DFT results

| Compound | Symmetry | System | Theory | Remark | Result | experiment |
|---|---|---|---|---|---|---|
| Al<sub>3</sub>As<sub>2</sub>Sb | I-4m2 | on the lattice of Ga3As2Sb | PBE | - | calculated E<sub>g</sub>^dir 1.223 eV | - |
| trigonal Mg<sub>3</sub>Sb<sub>2</sub> | - | -0.8% uniaxial strain along [0001] | PBEsol0 | - | calculated energy band gap 1.12 eV | unstrained Mg3Sb2 (hexagonal, P-3m1): band gap = 0.82 eV |
| ordered ScAl<sub>0.5</sub>Ga<sub>0.5</sub>O<sub>3</sub> | R3 | - | MACE-MPA-0 (machine-learned potential) | - | G<sub>Hill</sub> 86.38 GPa; modulus of elasticity (Hill average) 223.9 GPa; elastic stiffness coefficient c<sub>11</sub> 327.1 GPa; elastic stiffness coefficient c<sub>12</sub> 142.4 GPa; elastic stiffness coefficient c<sub>13</sub> 110.5 GPa; elastic stiffness coefficient c<sub>33</sub> 278.1 GPa | - |
| GaSBr | Pmmn | on the lattice of CrSBr | rVV10 | - | calculated E<sub>g</sub>^dir 1.045 eV | - |
| α-cristobalite GeO<sub>2</sub> | - | - | PBE | - | ΔE<sub>f</sub> -1.61 eV per atom | GeO2 (P3121): formation enthalpy = -550 kJ/mol (298 K, thermochemical tables) |
| SrTiO2Se | Pmm2 | - | PBEsol | - | calculated energy band gap 1.12 eV | - |
| ordered Zr<sub>0.5</sub>Ti<sub>0.5</sub>N | P4/mmm | - | PBE | - | density of states within about 0.2 eV of the Fermi energy 0.407 states/eV per atom; mean magnitude of the group velocity on the Fermi surface 7.451 10⁵ m/s | - |
| CaCdF<sub>4</sub> | P4/mmm | +1.6% biaxial strain in the (100) plane, other dimensions held | PBE | - | average electron effective mass 0.52 m_e | - |
| cubic perovskite PbSnO<sub>3</sub> | Pm-3m | at 4 GPa | MACE-MPA-0 (machine-learned potential) | - | cell volume per atom 13.6 Å³/atom | PbSnO3 (Fd-3m) at ambient pressure: volume = 15.39 Å³/atom (diffraction) |
| BaAl<sub>2</sub>ZrO<sub>6</sub> | R32 | at 4.5 GPa | rigid-ion Morse (force field) | - | cell volume per atom 10.7 Å³/atom | - |
| HgSnSTe | P4/mmm | at 1.5 GPa | PBE | - | density of states within about 0.2 eV of the Fermi energy 0.385 states/eV per atom; mean magnitude of the group velocity on the Fermi surface 6.773 10⁵ m/s | - |
| W2MoO9 | Cmmm | -1.2% uniaxial strain along [010] | PBEsol | doubtful: the gap is so narrow that the bands may be inverted | average electron effective mass 0.22 m_e | - |
| BiScSeTe<sub>2</sub> | R3m | - | PBE+D3(BJ) | - | average electron effective mass 0.63 m_e | - |
| SnSe<sub>2</sub> | I-42d | - | PBEsol | - | wavenumber of the lowest-lying optical phonon at the Brillouin zone centre (negative if imaginary) 28.54 cm-1 | - |
| AgYSi<sub>2</sub>O<sub>6</sub> | P4/mmm | at 4 GPa | PET-OMat-S (machine-learned potential) | - | B<sub>0</sub> 242 GPa | - |
| L12 TaIr<sub>3</sub> | Pm-3m | - | r²SCAN | - | cell volume per atom 14.9 Å³/atom | volume = 14.67 Å³/atom (diffraction) |